Crystal & Symmetry & Functional & Mean atomic volume [A^3/atom] & expt. \\
\hline
Si$_2$CSn & No. 160 & PBE & 18.4 & - \\
Ba$_2$NaAgCu$_2$O$_4$ & No. 2 & PBE & 18.9 & - \\
Ge$_3$SnSi$_2$N$_8$ & No. 6 & PET-OMat-S (machine-learned potential) & 12.6 & - \\
greenockite (CdS) & - & PBEsol & 24.8 & volume = 25.12 Å³/atom (diffraction) \\
RhCo & No. 166 & PBEsol & 12.3 & - \\
Ta5Nb3C2N2 & Pm & PBEsol & 13.5 & - \\
chalcopyrite CuBS$_2$ & - & PET-MAD-S 1.6 (machine-learned potential) & 14.1 & - \\
wurtzite ZnS & - & SevenNet-0 (machine-learned potential) & 20.3 & volume = 19.81 Å³/atom (diffraction) \\
RuSi$_2$ & No. 225 & PBE & 15.3 & - \\
In$_4$AlP$_3$As$_2$ & No. 160 & PBEsol & 25.4 & - \\
AlGa$_3$SeS$_3$ & No. 156 & PBE+D3(BJ) & 22.5 & - \\
WC-type ZrTe & - & r2SCAN & 24.3 & volume = 23.63 Å³/atom (diffraction) \\